Crystal	Symmetry	System	Theory	Remark	Result	measured
titanium dioxide-II	-	under biaxial strain of -0.5% in the (001) plane	r2SCAN meta-GGA	-	a-axis length 4.523 Å; unit cell dimension b 5.486 Å; lattice parameter c 4.914 Å; mass per unit volume 4.350 g/cm³; average distance from each atom to its closest neighbor 1.868 Å; distance from titanium to the closest atom in its first coordination shell 1.868 Å	TiO2 (Pbcn): a = 4.531, b = 5.501, c = 4.906 Å (powder, on the paper's own axes); unstrained TiO2 (columbite TiO2-II, Pbcn): density 4.33 g/cm³
Br6CdTh	C2/m, No. 12	-	HSE06+D3(BJ)	without LO-TO splitting	maximum zone-center phonon frequency (no LO-TO splitting) 198 cm⁻¹	-
K2CuIrH6	P-3m1	+1% biaxial strain in the (0001) plane, other dimensions held	DFT (PBEsol)	-	elastic strain energy 0.279 meV per atom; mean in-plane stress σ∥ (positive = tensile) 0.523 GPa	-
Cs2NaInBr4	P2/m	-	SevenNet-l3i5 (machine-learned potential)	-	heat of formation -1.52 eV/atom	-
Pb4HgS3Se2	R3m	-	HSE03+SOC	-	computed lowest direct band-gap energy E_dir 0.925 eV	-
MoNb3Ru2	P4/mmm, No. 123	-	HSE06 hybrid DFT	doubtful	DOS within ~0.2 eV of EF 0.423 states/eV per atom	-
MoOS7W3	Pm, No. 6	-	r²SCAN+D3(BJ)	-	electron band mass 0.63 mₑ	-
CdMgSe2Te4Zn4	C222, No. 21	-	HSE06 hybrid DFT	-	computed band gap 2.03 eV	-
Rh3Ta	R-3m, No. 166	-	PET-OMat-S (machine-learned potential)	-	mean atomic volume 14.7 Å3/atom	Rh3Ta (Pm-3m): volume 14.38 Å³/atom (diffraction)
ordered Ta2.5Nb1.5Au	Amm2, No. 38	-	HSE06 hybrid DFT	-	mean atomic volume 17.8 Å3/atom	-
ordered Ga0.75Al0.25As0.25Sb0.75	Pmm2, No. 25	under biaxial strain of -1.2% in the (100) plane	r2SCAN meta-GGA	-	a-axis length 4.290 Å; unit cell dimension b 8.430 Å; lattice parameter c 5.934 Å; mass per unit volume 5.233 g/cm³; average distance from each atom to its closest neighbor 2.545 Å; distance from gallium to the closest atom in its first coordination shell 2.467 Å	-
Nb5Ti	P-6m2, No. 187	-	r2SCAN meta-GGA	doubtful: the cell and its end members may not have kept one structure	mixing enthalpy (reference states: Ti and Nb, both in space group P6/mmm) 12.01 meV per atom	-
Mg2RaS3	Immm, No. 71	-	HSE06 hybrid DFT	-	a-axis length 4.190 Å; unit cell dimension b 5.239 Å; lattice parameter c 12.99 Å; mass per unit volume 4.319 g/cm³; average distance from each atom to its closest neighbor 2.629 Å; mean nearest-neighbour (NN) distance of sulfur for a coordination number of 2 2.494 Å	-
FeMnNb	Imma, No. 74	-	DFT (PBEsol)	-	DOS within ~0.2 eV of EF 1.266 states/eV per atom; VRH shear modulus G 110.4 GPa; VRH Young's modulus 291.3 GPa; Poisson's ratio (Voigt–Reuss–Hill average) 0.320; polycrystalline longitudinal sound velocity 6.794 km s⁻¹; polycrystalline shear wave velocity 3.498 km s⁻¹	-
Pt2CoAl3	P4/mmm	-1.5% uniaxial strain along [110]	HSE06 hybrid DFT	-	frequency of the lowest Γ-point optical mode (negative values denote imaginary frequencies) 48.73 cm⁻¹	-
CuPbS7Y3	P63, No. 173	-	HSE06 hybrid DFT	-	mean atomic volume 21.6 Å3/atom	-